DFT results

[r²SCAN] BiMg2GaO6 [R3] (remark: without LO-TO splitting): highest optical phonon frequency at Γ = 640 cm^-1
[r²SCAN] K2O2 [Cmce] (remark: without LO-TO splitting): highest optical phonon frequency at Γ = 841 cm^-1; vs measured: highest zone-centre phonon 762 cm⁻¹ (powder, Raman)
[r²SCAN] orthorhombic ZnTeO4 [Pnc2] (remark: without LO-TO splitting): highest optical phonon frequency at Γ = 748 cm^-1
[r²SCAN] RbLaF4 [Pnma] (remark: without LO-TO splitting): highest optical phonon frequency at Γ = 403 cm^-1
[r²SCAN] orthorhombic InYBa2O5 [Cmc21] (remark: without LO-TO splitting): highest optical phonon frequency at Γ = 559 cm^-1
[r²SCAN] Li3VO4·6H2O [R3] (remark: without LO-TO splitting): highest optical phonon frequency at Γ = 3258 cm^-1
[r2SCAN+rVV10] tetragonal ordered Hg0.5Cd0.5S [P-4m2] (remark: without LO-TO splitting): highest optical phonon frequency at Γ = 284 cm^-1
[r2SCAN+U] ZrTaVO6 [P42nm] (remark: without LO-TO splitting): highest optical phonon frequency at Γ = 831 cm^-1